Calculated properties

HISS predicts that neutral In on the Y site (InY) (site 2 of 2) in InSc4Y2N7 (Imm2, no. 44) (cell size N_atoms = 28) has a calculated max. energy gap near EF of 2.331 eV and a calculated energy of the lowest unoccupied state relative to the highest occupied state of 2.331 eV.
DD-RSH-CAM gives Lu at the La position (LuLa) (8-fold site) in lanthanum oxyorthosilicate (P21/c, no. 14) (substituted fraction x = 1/8) a calculated max. energy gap near EF of 7.732 eV and a calculated energy of the lowest unoccupied state relative to the highest occupied state of 7.732 eV. As measured, La2SiO5 (P21/c) has an optical gap of 4.94 eV (undoped, indirect Tauc plot, diffuse reflectance).
GW (G₀W₀@r²SCAN) predicts that Li3HTeO4 (P21/m) has a calculated max. energy gap near EF of 5.991 eV and a calculated energy of the lowest unoccupied state relative to the highest occupied state of 5.991 eV.
DD-RSH-CAM predicts that a neutral Te vacancy in Cu2MoTe4 (I-4) (35-atom cell) has a calculated max. energy gap near EF of 0.908 eV and a calculated energy of the lowest unoccupied state relative to the highest occupied state of 0.908 eV.
hybrid DFT (HSE06) gives Si substituting for B in AgBO2 (C2/m) (1 in 8) a calculated max. energy gap near EF of 2.583 eV.
hybrid DFT (HSE06) gives a neutral Al vacancy defect (VAl) in AlCo2Ta2Sb (I-42d, no. 122) (cell size N_atoms = 24) a calculated max. energy gap near EF of 0.478 eV and a calculated energy of the lowest unoccupied state relative to the highest occupied state of 0.000 eV.
r²SCAN+D3(BJ) gives In at the Hg position (InHg) (site 3 of 3) in ZnHg3Cd4S8 (Pm, no. 6) (x_In = 8.33%) a calculated max. energy gap near EF of 0.871 eV and a calculated energy of the lowest unoccupied state relative to the highest occupied state of 0.000 eV.
r²SCAN+D3(BJ) gives Cd at the Al position (CdAl) in chalcopyrite silver aluminum selenide (substituted fraction x = 1/10) a calculated max. energy gap near EF of 1.699 eV and a calculated energy of the lowest unoccupied state relative to the highest occupied state of 0.000 eV. As measured, undoped AgAlSe2 (I-42d) has a band gap of 2.55 eV.
DD-PBE0 gives Al3In3PAs5 (Pm, no. 6) a calculated max. energy gap near EF of 1.223 eV and a calculated energy of the lowest unoccupied state relative to the highest occupied state of 1.223 eV.
hybrid DFT (HSE06) gives Ti at the Nb position (Ti_Nb) in AlV2Nb (Fm-3m, no. 225) (substituted fraction x = 1/8) a calculated max. energy gap near EF of 1.196 eV, a calculated energy of the lowest unoccupied state relative to the highest occupied state of 0.000 eV, a total spin magnetic moment of the cell of 0.996 μ_B and a largest local spin magnetic moment μ_spin of 2.407 μ_B.
hybrid DFT (HSE06) gives Br at the Cl position (BrCl) (3-fold site) in Mn3Na2Cl8 (R-3m, no. 166) (substituted fraction x = 1/16) a calculated max. energy gap near EF of 4.787 eV, a calculated energy of the lowest unoccupied state relative to the highest occupied state of 4.787 eV, a total spin magnetic moment of the cell of 30 μ_B and a largest local spin magnetic moment μ_spin of 4.582 μ_B.
hybrid DFT (HSE06) predicts that perovskite lanthanum lutetium oxide has a calculated max. energy gap near EF of 6.362 eV and a calculated energy of the lowest unoccupied state relative to the highest occupied state of 6.362 eV. In the lab, it shows an optical gap of 5.6 eV (at an unstated temperature, on a single crystal).
PBEsol+D3(BJ) gives Cl at the F position (ClF) (4-fold site) in Pb2CsF5 (I4/mmm, no. 139) (substituted fraction x = 1/20) a calculated max. energy gap near EF of 3.302 eV and a calculated energy of the lowest unoccupied state relative to the highest occupied state of 3.302 eV.
DFT (PBEsol) predicts that As at the Cu position (AsCu) in chalcopyrite CuBS2 (substituted fraction x = 1/10) has a calculated max. energy gap near EF of 0.679 eV and a calculated energy of the lowest unoccupied state relative to the highest occupied state of 0.679 eV. As measured, CuBS2 (I-42d) has an optical gap of 3.61 eV (at an unstated temperature, by diffuse reflectance, on a powder).
HISS predicts that HfSiO4 (I41/amd) has a calculated max. energy gap near EF of 8.262 eV and a calculated energy of the lowest unoccupied state relative to the highest occupied state of 8.262 eV. Measurements on HfSiO4 (amorphous) find a band gap of 6.0 eV.
hybrid DFT (HSE06) gives W at the Cr position (WCr) in hashemite (barium chromate) (substituted fraction x = 1/8) a calculated max. energy gap near EF of 4.577 eV and a calculated energy of the lowest unoccupied state relative to the highest occupied state of 4.577 eV. Experiment gives undoped BaCrO4 (Pnma) a band gap of 2.63 eV.
hybrid DFT (HSE06) gives Bi at the Sn position (BiSn) in kesterite SnZnCuAgSe4 (substituted fraction x = 1/4) a calculated max. energy gap near EF of 0.330 eV and a calculated energy of the lowest unoccupied state relative to the highest occupied state of 0.000 eV. Experiment gives SnZnCuAgSe4 (alloy, I-4) a band gap of 1.12 eV (film).
r²SCAN+D3(BJ)-ATM gives As at the S position (AsS) (site 2 of 6) in AgP2BiS6 (P-1, no. 2) (substituted fraction x = 1/24) a calculated max. energy gap near EF of 0.672 eV and a calculated energy of the lowest unoccupied state relative to the highest occupied state of 0.648 eV. Experiment gives undoped AgP2BiS6 (P-1) a band gap of 1.7 eV (powder, 295 K, diffuse reflectance).
CAM-B3LYP gives SrRuP2O8 (C2/m) (remark: doubtful) a calculated max. energy gap near EF of 5.357 eV.
DD-RSH-CAM predicts that Al2BAs3 (Imm2, no. 44) has a calculated max. energy gap near EF of 1.427 eV and a calculated energy of the lowest unoccupied state relative to the highest occupied state of 1.427 eV.
TASK gives neutral Se on the Te site (SeTe) (next to 3 W) in MoW3Se5Te3 (P1, no. 1) (cell size N_atoms = 24) a calculated max. energy gap near EF of 1.131 eV and a calculated energy of the lowest unoccupied state relative to the highest occupied state of 1.131 eV.
TASK predicts that SnS2 (Fd-3m) has a calculated max. energy gap near EF of 2.066 eV and a calculated energy of the lowest unoccupied state relative to the highest occupied state of 2.066 eV. As measured, SnS2 (CdI2 type, berndtite, P-3m1) has a band gap of 2.2 eV.
DD-RSH-CAM gives FeLa2NaO6 (R-3, no. 148) (remark: doubtful) a calculated max. energy gap near EF of 1.766 eV.
DFT (r2SCAN) predicts that Al at the Zn position (Al_Zn) in VZnLa2O6 (R-3, no. 148) (substituted fraction x = 1/4) has a calculated max. energy gap near EF of 1.508 eV and a calculated energy of the lowest unoccupied state relative to the highest occupied state of 0.000 eV.
DD-RSH-CAM gives K at the Cs position (KCs) in Cu2Rb3CsP2 (Pm, no. 6) (substituted fraction x = 1/4) a calculated max. energy gap near EF of 2.320 eV and a calculated energy of the lowest unoccupied state relative to the highest occupied state of 2.320 eV.
HSE06+D3(BJ) gives Se at the S position (SeS) in IrSF (R3m, no. 160) (substituted fraction x = 1/16) a calculated max. energy gap near EF of 2.354 eV and a calculated energy of the lowest unoccupied state relative to the highest occupied state of 2.354 eV.
hybrid DFT (HSE06) gives Zr3Ba2O8 (C2/m, no. 12) a calculated max. energy gap near EF of 5.491 eV and a calculated energy of the lowest unoccupied state relative to the highest occupied state of 5.491 eV.
DFT (PBEsol) gives Pb at the In position (PbIn) (site 2 of 2) in Ga4In2BP7 (Cm, no. 8) (substituted fraction x = 1/4) (remark: doubtful: it relaxed to a cell whose proportions differ from the given one's by over 8%) a calculated max. energy gap near EF of 0.450 eV and a calculated energy of the lowest unoccupied state relative to the highest occupied state of 0.000 eV.
DFT (LDA) gives neutral Hg on the Te site (HgTe) (next to 1 Hg and 3 Mg) in MgHgTe2 (R3m, no. 160) (cell size N_atoms = 28) a calculated max. energy gap near EF of 0.551 eV and a calculated energy of the lowest unoccupied state relative to the highest occupied state of 0.551 eV.
hybrid DFT (HSE06) predicts that P at the S position (PS) (site 1 of 3) in wurtzite-stannite copper zinc germanium sulfide (Pmn21, no. 31) (substituted fraction x = 1/16) has a calculated max. energy gap near EF of 1.468 eV and a calculated energy of the lowest unoccupied state relative to the highest occupied state of 0.000 eV. In the lab, undoped Cu2ZnGeS4 (wurtz-stannite, Pmn21) shows a band gap of 2.25 eV (direct).
HISS predicts that a neutral Ca vacancy defect (VCa) in RuCaO4 (I41, no. 80) (cell size N_atoms = 24) (remark: doubtful) has a calculated max. energy gap near EF of 0.545 eV.
DFT (r2SCAN) gives F at the O position (FO) (site 4 of 4) in Zn4Mg3O7 (Imm2, no. 44) (substituted fraction x = 1/14) a calculated max. energy gap near EF of 1.902 eV and a calculated energy of the lowest unoccupied state relative to the highest occupied state of 0.000 eV.